Q: What does r²SCAN give for the (010) surface of GdB3O6 (C2/c) (ending in 2 B over 2 O, from the bulk band edges)?
A: The electron affinity χ is 3.08 eV.

Task: estimate the r2SCAN+rVV10 result for SnF4 (I4/mmm).
Answer: E_form -2.67 eV/atom
Measurements on it find a formation enthalpy of -1171 kJ/mol, or -2.428 eV/atom.